Computed values

LDA gives FeCuSe2 (R-3m) (started as R-3m) a density of states within about 0.2 eV of the Fermi level of 0.654 states/eV per atom, a mean Fermi velocity of 3.878 10⁵ m/s, a spin polarisation near the Fermi level of -23.00 % and a largest spin moment on one atom of 2.824 μB.
PET-OMat-S (machine-learned potential) predicts that MoZr3Hf2N6 (Cm) has a lowest optical phonon at the zone centre (negative if imaginary) of 128.4 cm⁻¹.
GGA-PBE gives Sn4Cs2Cl5Br5 (Cm) (+2.4% uniaxial strain along [100]) a longest distance from Cs to its first shell of neighbours of 3.933 Å and a mean transverse strain of -0.339 %.
GGA-PBEsol predicts that CdZnSi (P-6m2) has a density of states within about 0.2 eV of the Fermi level of 0.399 states/eV per atom.
GGA-PBEsol gives InYN2 (R-3m) (on the lattice of ScInN2) (remark: doubtful) a hole mass (harmonic mean over directions) of 0.399 m_e.
optB88-vdW predicts that Mo2WC3 (P-6m2) has a computed band gap of 0.00 eV.
HSE06 gives a nanosheet of InI (+1% uniaxial strain in its plane, at right angles to a shortest lattice vector) a computed band gap of 2.74 eV.
vdW-DF-cx predicts that L11 CoPt (remark: not the ground state) has a magnetic moment of 0.00 μB per atom. In the lab, CoPt (P4/mmm) shows a saturation moment per atom of 1.2 μB (magnetization).
GGA-PBE predicts that L12 NiAu3 (Pm-3m) (+3% uniaxial strain along [110]) (remark: doubtful) has a density of states within about 0.2 eV of the Fermi level of 0.605 states/eV per atom and a mean Fermi velocity of 5.131 10⁵ m/s.
GGA-PBE predicts that AgCo2Ta (P4/mmm) has a resistivity times mean free path, ρλ (along c) of 55.82 10⁻¹⁶ Ω m².
PET-OMat-S (machine-learned potential) gives Cu6GaPb (Pmm2) (-3% uniaxial strain along [100]) an energy relative to the unstrained cell of 3.976 meV/atom and a uniaxial stress, positive in tension of -2.922 GPa.
PET-OMAD-S (machine-learned potential) gives Ti6ZrN7 (R-3m) a bulk modulus of 268 GPa.
PET-MAD-S 1.6 (machine-learned potential) gives TaCd3 (I4/mmm) (at 8 GPa) a volume of 18.3 Å³ per atom.
LDA predicts that FeScGe (P-62m) (-1% biaxial strain in the (10-10) plane) has a density of states within about 0.2 eV of the Fermi level of 1.119 states/eV per atom, a spin polarisation near the Fermi level of -51.51 % and a largest spin moment on one atom of 1.582 μB. Experimentally, unstrained FeScGe (hexagonal Fe2P-type, P-62m) has an ordered moment of 0.53 μB (single crystal, for Fe, 4 K, single-crystal neutron diffraction).
rev-vdW-DF2 predicts that AlBAs2 (C2/m) has a volume of 17.7 Å³ per atom.
SevenNet-l3i5 (machine-learned potential) predicts that TaYO4 (Cmmm) has a bulk modulus of 172 GPa.